r²SCAN+rVV10 run on Li2CdGeS4 (Pmn21), (120) surface finished: γ_surf = 0.43 J/m2
r2SCAN run on osbornite (titanium nitride), (100)-oriented surface finished: ΔE_H* (r2SCAN) = 0.25 eV, E_ads of OH (r2SCAN) = -0.917 eV, ΔE(H*) − ΔE(OH*) computed with r2SCAN = 1.17 eV
r2SCAN run on beta-AlLuB4 finished: E_surf for the lowest-energy termination of the most easily formed face = 1.65 J/m2, WF of the most easily formed facet in its most stable termination = 3.78 eV
r2SCAN run on insizwaite (platinum dibismuthide), (210)-oriented surface finished: work function Φ = 4.35 eV
r2SCAN run on AlGa14CuO24 (P1, no. 1) (remark: the magnetic order is undecided) finished: net magnetization = 0.05 μB per atom
r²SCAN+rVV10 run on Heusler GaTaRu2 (Fm-3m, no. 225) finished: cell volume per atom = 14.4 Å^3/atom
r²SCAN+rVV10 run on Al3Cu2Sr (Cmcm, no. 63) finished: net magnetization = 0.00 μB per atom
r2SCAN run on orthorhombic neodymium gallate (remark: 4f levels left out) finished: calculated smallest direct band-gap energy E_g,dir = 4.68 eV, calculated band gap with SOC = 4.57 eV [observed: smallest direct gap = 6.29 eV (generalized ellipsometry), band gap = 3.8 eV (single crystal)]